Computed values

Task: estimate the PET-MAD-S 1.6 (machine-learned potential) result for Sc2GaN3 (space group C2/m).
Answer: E_f -1.51 eV/atom

Task: estimate the PBE result for HfCo2Cu (space group P3m1) (in the TiCo2Cu lattice).
Answer: total magnetic moment per atom 0.77 μB per atom

Task: estimate the PBEsol result for NiFe (space group R-3m).
Answer: volume 10.8 Å^3/atom
Experiment gives NiFe (P4/mmm) a volume of 11.49 Å³/atom (diffraction).

Task: estimate the PBEsol result for PbVH8 (space group Amm2) (remark: not the ground state).
Answer: E_f 0.33 eV/atom

Q: What does PBE give for Ta2Se5 (space group Cmmm) (remark: without LO-TO splitting)?
A: The ω_max(Γ) is 238 cm⁻¹.

Q: What does HSE06 give for cubic perovskite CsPbF3 (-1.5% uniaxial deformation along [001])?
A: The calculated smallest valence-to-conduction band gap at the same k-point is 3.621 eV.

Q: What does PBE give for Zr4CN3 (space group Pm-3m)?
A: The N(E) within ~0.2 eV of E_F is 0.291 states/eV per atom.

Task: estimate the PBEsol result for ZrN (space group P63/mmc).
Answer: lowest optical-branch frequency at the BZ center (negative for an imaginary mode) 125.6 cm⁻¹